First-principles data

Ga3 In5 S3 Se5 [Pm], +1% biaxial strain in the (001) plane
functional: PBE+D3(BJ)
electron effective mass: 0.09 electron masses

Ba2 Bi1 O6 Ta1 [Pmm2]
functional: rVV10
formation energy: -2.64 eV per atom

Bi1 S3 Sb1, two-dimensional crystal, +2.4% biaxial strain in its plane
functional: PBE0@PBE
calculated band gap: 2.44 eV

PtPb4 [P4/nbm], -0.75% biaxial strain in the (100) plane
functional: EAM (force field)
volume: 29.0 Å³ per atom
experimental value: unstrained PtPb4 (P4/nbm): volume 26.55 Å³/atom (diffraction)

YAlO3 [R32]
functional: PBE
volume: 11.6 Å³ per atom
experimental value: YAlO3 (P63/mmc): volume 12.34 Å³/atom (diffraction)

Sn3Sb4 [P63/m]
functional: r²SCAN
volume: 40.0 Å³ per atom

Cd1 Se1 Sn2 Te2 [P3m1]
functional: r²SCAN
volume: 29.3 Å³ per atom

Pb3ZrTi2O9 [Pmm2], +2% biaxial strain in the (001) plane, other dimensions held
functional: r²SCAN
mean distance to the nearest neighbour: 2.034 Å
shortest distance from Ti to its first shell of neighbours: 1.749 Å
longest distance from Ti to its first shell of neighbours: 2.065 Å

InTe, sheet, on the lattice of InSe
functional: HSE06@PBE
calculated smallest direct gap: 2.433 eV

Ge3 Si11 [R3m], -1% uniaxial strain along [0001]
functional: revTPSS
remark: doubtful: the gap is so narrow that the bands may be inverted
hole mass (harmonic mean over directions): 0.203 m_e

LuF3 [P-3m1]
functional: PBE+D3
volume: 14.2 Å³ per atom

Ag1 Cu1 In4 [I422], +3% uniaxial strain along [001]
functional: PET-MAD-S 1.6 (machine-learned potential)
volume: 21.2 Å³ per atom